rhombohedral Sn4S6SeTe (#160) by HSE => theoretical min. direct gap 1.087 eV
triclinic HfZr2S5Te (#1), ordered, space group P1, 56% unlike pairs by r2SCAN+D3(BJ) => ΔHf -1.7 eV per atom
tetragonal Co3Rh5 (#123) by PBEsol+DMFT => largest long-lived d-shell local moment in the paramagnetic state 0.795 μB, largest equal-time local magnetic moment of any d shell 1.685 μB, effective mass enhancement 1.822
monoclinic TaW7 (#12) by r²SCAN => bulk modulus 304 GPa
monoclinic C6HBr2N3O6 (#5), external pressure of 4.5 GPa by PET-MAD-S 1.6+D3(BJ) (machine-learned potential) => cell volume per atom 12 Å3/atom [experimental value: C6HBr2N3O6 (C2) at ambient pressure: volume 14.61 Å³/atom (296 K, diffraction)]
orthorhombic MnPd4Cu3Ni (#42), external pressure of 6 GPa by DFT-LDA => net magnetization 0.5 μB per atom
monoclinic Pt3Ni4Sn (#12) by HSE12s => theoretical band-gap energy 0.0 eV
rhombohedral CrMoSi3C5 (#160) by SCAN+rVV10 => density of electronic states g(E) within roughly 0.2 eV on either side of the Fermi level 0.124 states/eV per atom, spin polarization ratio near the Fermi energy 10.41 %, largest single-site spin moment (m_max) 2.176 μB
FePSe4 (C2/m) by SevenNet-0 (machine-learned potential) (remark: doubtful: it includes the strain energy of another functional's geometry) => ΔHf -0.1 eV per atom
tetragonal MnCoLi2 (#123) by GGA-PBEsol => ΔHf 0.3 eV per atom
Ba3SiO (Pm-3m) by revTPSS => cell volume per atom 31 Å3/atom
VCo2Pt (P4/mmm) by DFT-LDA => density of electronic states g(E) within roughly 0.2 eV on either side of the Fermi level 0.731 states/eV per atom, mean Fermi speed 2.521 10⁵ m/s, spin polarization ratio near the Fermi energy -32.61 %, largest single-site spin moment (m_max) 0.642 μB
cubic Ba2MgUO6 (#225), +1% (111) biaxial strain by GGA-PBEsol => wavenumber of the lowest-lying optical phonon at the Brillouin zone centre (negative if imaginary) -77.42 1/cm, average electronic part of the relative permittivity 4.405, isotropically averaged refractive index n(λ → ∞) 2.099, birefringence (ne − no) -0.004
Cu2MoCl6 (R-3), +0.75% biaxial strain in the (0001) plane by PBEsol+DMFT (remark: doubtful: the run may have ended in a false, metastable or unconverged electronic or spin state) => largest long-lived d-shell local moment in the paramagnetic state 2.085 μB, largest equal-time local magnetic moment of any d shell 2.548 μB
orthorhombic MgZn3Se2Te2 (#65) by HSE => theoretical band-gap energy 0.0 eV
orthorhombic Pb2SnC2 (#44) by rev-vdW-DF2 => ΔHf 1.1 eV per atom